Calculated properties

formula	symmetry	case	theory	remark	result	lab value
ordered GaTe0.5Se0.5	P3m1, trigonal	-	PBEsol+D3	-	theoretical band gap 0.27 eV	GaTe0.5Se0.5 (alloy, monoclinic, C2/m): band gap = 1.8 eV (nanostructure, photoluminescence)
Ti6NiPt	Pm-3, cubic	-	DFT-PBEsol	-	energy of formation -0.44 eV/atom	-
CrFeIr2	Pmmm, orthorhombic	(001) plane strained biaxially by +3%	MACE-MPA-0 (machine-learned potential)	-	volume 14.0 Å³/atom	-
ordered MgBe2Se1.5Te1.5	P3m1, trigonal	-	SG4	-	elastic constant C13 31.68 GPa; elastic constant C33 124.4 GPa; elastic constant C44 15.93 GPa; Poisson's ratio (Hill average) 0.310; longitudinal speed of sound in a polycrystal 4.525 km/s; transverse speed of sound in a polycrystal 2.375 km/s	-
CaGdSeS	P4mm	-	DFT-PBEsol	not the ground state	density of states within about 0.2 eV of the Fermi level 1.063 states/eV per atom; spin polarisation near the Fermi level -76.63 %; shear modulus (Hill average) 45.93 GPa; Young's modulus (Hill average) 112.9 GPa; elastic constant C11 126.0 GPa; elastic constant C12 67.62 GPa	-
MgGa2Te4	Aem2, orthorhombic	-	revTPSS	-	energy relative to the I-42m order -9.781 meV/atom	-
Hf9Pd11	I4/m	on the lattice of Hf9Ni11	DFT-r2SCAN	-	mean distance to the nearest neighbour 2.643 Å; mean distance from the Pd site to its first shell of neighbours 2.754 Å	-
CGa4Cl6O	R3m, rhombohedral	-	SevenNet-l3i5+D3(BJ) (machine-learned potential)	without LO-TO splitting	top optical phonon 2224 cm-1	-
Co2NiPd	P4/nmm, tetragonal	-	DFT-PBEsol	-	energy of formation 0.05 eV/atom	-
C3H6N10O3	P1, triclinic	-	PBEsol+D3(BJ)	-	theoretical smallest direct gap 1.482 eV	-
KCu4As3	P4/mmm	-	PET-OMat-S (machine-learned potential)	-	shear modulus (Hill average) 17.12 GPa; Young's modulus (Hill average) 45.10 GPa; elastic constant C11 75.47 GPa; elastic constant C12 24.69 GPa; elastic constant C13 31.80 GPa; elastic constant C33 47.98 GPa	-
TiNi2Pt	P4/mmm, tetragonal	(001) plane strained biaxially by -1.5%	rSCAN	doubtful: the average over energy may be far from the value at the Fermi level itself, and can even change the other way	density of states within about 0.2 eV of the Fermi level 0.252 states/eV per atom	-
Sr3Sc2Cr2As2O5	I4/mmm, tetragonal	-	DFT-r2SCAN	doubtful: it includes the strain energy of another functional's geometry	energy of formation -2.53 eV/atom	-
iron monoboride	Pnma, orthorhombic	FM configuration	DFT (LDA)	-	largest spin moment on one atom 1.066 μB	FeB (Pnma): ordered moment = 1.1 μB (for Fe, 4 K, magnetisation)
Sc2AlN3	Cm	-	DFT-r2SCAN	-	mean electron mass 0.59 m_e	-
YSc4GaN6	P3m1, trigonal	fixed YSc4InN6 cell	DFT-r2SCAN	-	elastic constant C33 381.8 GPa; elastic constant C44 83.11 GPa; Poisson's ratio (Hill average) 0.271; longitudinal speed of sound in a polycrystal 7.735 km/s; transverse speed of sound in a polycrystal 4.337 km/s; elastic Debye temperature 625.6 K	-